Simulation summary

## Ag3CuS2 [I4_1/a], ε_biax = +1.6% in the (001) plane
DD-r2SCANH results
calculated E_g: 1.96 eV
lab value: unstrained Ag3CuS2 (jalpaite, I41/amd): band gap 1.05 eV (298 K, direct)

## C6Al2Cl10N2S4 [P-1], at 1 GPa
DD-RSH-CAM results
calculated E_g: 2.32 eV

## SrInAlS4 [P4/nbm]
evGW@r2SCAN results
calculated E_g: 4.27 eV

## Cu7Al [I4/mmm]
vdW-DF results
calculated E_g: 0.00 eV

## Zn3SeTe2 [Cc]
PBEsol+D3(BJ) results
calculated E_g: 1.05 eV

## Sn7S2Se2Te3 [C2/m], +3% uniaxial strain along [100], other dimensions held
HSE06 results
calculated E_g: 0.00 eV

## LaPdSi2 [Cmcm], ε_biax = +2.25% in the (001) plane
HSE06 results
calculated E_g: 0.00 eV

## Sn3S2Te4 [P3m1], under uniaxial strain of +3% in the [11-20] direction
rev-vdW-DF2 results
calculated E_g: 0.00 eV

## MoSe2 [P-6m2]
LDA results
calculated E_g: 1.23 eV
lab value: MoSe2 (P-6m2): optical gap 1.57 eV (film, 1 layer, 300 K, micro-photoluminescence)

## Hf3Ni4Zn2 [C2/m]
HSE06 results
calculated E_g: 0.00 eV

## ordered In0.75Al0.25P0.5As0.5 [Cmm2]
GW (G₀W₀@HSE06) results
calculated E_g: 1.64 eV

## lead metastannate (PbSnO3) [C2/m], ε_biax = +1.5% in the (001) plane
revPBE0 results
remark: doubtful: the k-points may have missed a band edge, or a crossing of bands
calculated E_g: 3.79 eV
lab value: unstrained PbSnO3 (Fd-3m): band gap 2.8 eV (powder, UV-vis diffuse reflectance)

## NbPt2SSe5 [P3m1]
rev-vdW-DF2+SOC results
calculated E_g: 0.00 eV

## CaInBr3 [R3m]
DD-RSH-CAM results
calculated E_g: 5.67 eV

## Ba3As2S8 [P-3m1], ε_biax = -0.75% in the (0001) plane
HSE06 results
calculated E_g: 2.26 eV

## wurtzite InAs [P63mc], +1.6% biaxial strain in the (10-10) plane, other dimensions held
HSE06 results
calculated E_g: 0.24 eV
lab value: InAs (wurtzite, P63mc): band gap 0.48 eV (nanostructure, 10 K, polarized photocurrent spectroscopy)

## GePt2S4Se2 [P3m1]
HSE06 results
calculated E_g: 0.56 eV

## MgZn5S4Se2 [P3m1]
PBEsol+D3(BJ) results
calculated E_g: 1.71 eV

## CaY3Al8 [R3m], -1% biaxial strain in the (0001) plane
r2SCAN+rVV10 results
calculated E_g: 0.00 eV

## La3Si2C2 [I4/mmm]
LDA results
calculated E_g: 0.00 eV

## ordered Ti3Te0.5S0.5 [Amm2], Amm2 chemical order, 67% hetero-pairs
MS1 results
calculated E_g: 0.00 eV

## NaHCl2 [Pnnm], uniaxial strain ∥ [010]: +4.5%, transverse dimensions constant
evGW0@r2SCAN results
calculated E_g: 8.84 eV

## PuNi5 [P6/mmm], ε_biax = +0.5% in the (0001) plane
HSE06 results
calculated E_g: 0.00 eV

## AgBGeSe4 [I-4]
WC results
calculated E_g: 1.19 eV

## Ba3Al2In4 [C2/m], pressure: 1.5 GPa
HSE06 results
calculated E_g: 0.00 eV

## Pb2TiO3F2 [P4/nmm]
PBEsol0 results
calculated E_g: 4.53 eV

## Pt3Cu4 [R3m]
r2SCAN results
calculated E_g: 0.00 eV

## In2ZrTiF10 [C2/m]
HSE06 results
calculated E_g: 2.48 eV

## Nb2CoNiSi4 [Pm]
HSE06 results
calculated E_g: 0.00 eV

## K3MgZn2P3O12 [C2]
PBEsol0 results
calculated E_g: 6.84 eV

## FeIr6Cu [P4/mmm], under uniaxial strain of -1.2% in the [110] direction
HSE06 results
calculated E_g: 0.00 eV

## Ga3AlN3P [R3m]
r2SCAN results
calculated E_g: 0.46 eV